Compound  Symmetry  System  Functional  Remark  Result  lab value
BaMgSe₂  R3̄m  -  MACE-MPA-0 (machine-learned potential)  -  B_0 48 GPa  -
magnesium germanium nitride (MgGeN₂)  R3m  (0001) in-plane biaxial strain of +1%  PBE  -  strain perpendicular to the (0001) plane -0.350 %  -
Li₂GeMoO₆  R3̄  P = 2 GPa  HSE06@PBE  -  theoretical band gap E_g 4.1 eV  -
MgSn5O6  Cm  -  MACE-MPA-0 (machine-learned potential)  without LO-TO splitting  highest-frequency Γ mode without LO–TO splitting 510 cm⁻¹  -
3C-silicon carbide  -  -  MACE-MPA-0+D3(BJ) (machine-learned potential)  -  energy relative to the R3m phase -1.77 meV per atom  -
TiSn₃S₄Se₄  P3m1  -1% uniaxial strain parallel to [0001]  PBE+D3(BJ)  -  ⟨ε_⊥⟩ 0.099 %  -
MoSi₄C₅  P3m1  +1.6% uniaxial strain parallel to [112̄0]  GFN1-xTB (tight binding)  -  density of states N(E) averaged over approximately E_F ± 0.2 eV 0.301 states/eV per atom; elastic strain energy 2.419 meV per atom; uniaxial tensile stress (negative in compression) 4.311 GPa  -
Mg₃PbO₄  I4mm  -  rev-vdW-DF2  -  electron effective mass 0.30 m₀  -
TiMo  Cmmm  P = 8 GPa  PBE  -  density of states at the Fermi level 1.126 states/eV per atom; average v_F 4.633 10⁵ m/s  -
AgSbSeTe  P3m1  (0001) in-plane biaxial strain of -1%  MACE-MPA-0 (machine-learned potential)  -  softest optical mode frequency at q = 0 (negative if unstable) 46.90 cm⁻¹  -
WC-type molybdenum mononitride  P6̄m2  +2% uniaxial strain parallel to [11̄00]  PBEsol  -  volume 10 Å³/atom  unstrained MoN (P63mc): volume = 10.01 Å³/atom (diffraction)
Ge₂PbC₃  P3m1  -  MACE-MPA-0 (machine-learned potential)  doubtful: it relaxed to a cell whose proportions differ from the given one's by over 8%  ΔH_f 0.8 eV/atom  -
HfTiIr₂Si₄  Pm  -2% uniaxial strain parallel to [010]  PBEsol  -  volume 14 Å³/atom  -
Ti₇NiSi₈  Pm  (001) in-plane biaxial strain of -1.5%  PBEsol  -  volume 14 Å³/atom  -
B₂NP  R3m  -  GFN1-xTB (tight binding)  -  c13 94.00 GPa; c33 579.8 GPa; c44 161.2 GPa; ν (Hill average) 0.184; theoretical Vickers hardness (H_v, empirical model) 25.79 GPa; longitudinal acoustic velocity (polycrystalline average) 11.97 km s⁻¹  -
Pb2TiZrO6  Fm-3m  -  MACE-MPA-0 (machine-learned potential)  without LO-TO splitting  highest-frequency Γ mode without LO–TO splitting 780 cm⁻¹  -
In7GaAs8  Pm  -  PBE+D4  -  ΔH_f -0.2 eV/atom  -
ScAlO3  R-3c  -  PBEsol  -  volume 9 Å³/atom  ScAlO3 (Pnma): volume = 9.30 Å³/atom (283 K, diffraction)
titanium orthosilicate (TiSiO₄)  P2₁  -  SevenNet-0 (machine-learned potential)  without LO-TO splitting  highest-frequency Γ mode without LO–TO splitting 1120 cm⁻¹  -
CrCoSeTe  P3m1  -  MACE-MPA-0 (machine-learned potential)  -  volume 18 Å³/atom  -
CoZnO₂  P3m1  P3m1-type order, 50% pairs of dissimilar atoms  MACE-MPA-0 (machine-learned potential)  -  relative energy taking the P3m1 atomic ordering with 33% unlike-species pairs as zero 3.831 meV per atom  -
In3Ga2P5  R3m  -  SevenNet-0 (machine-learned potential)  -  B_0 60 GPa  -
Ru₅Rh  P3̄m1  -  r²SCAN+rVV10  -  density of states N(E) averaged over approximately E_F ± 0.4 eV 0.858 states/eV per atom  -
Ba₃Sn₂TiO₉  P4/mmm  -  r2SCAN  -  directional harmonic mean hole mass ⟨1/m_h*⟩⁻¹ 1.813 m₀  -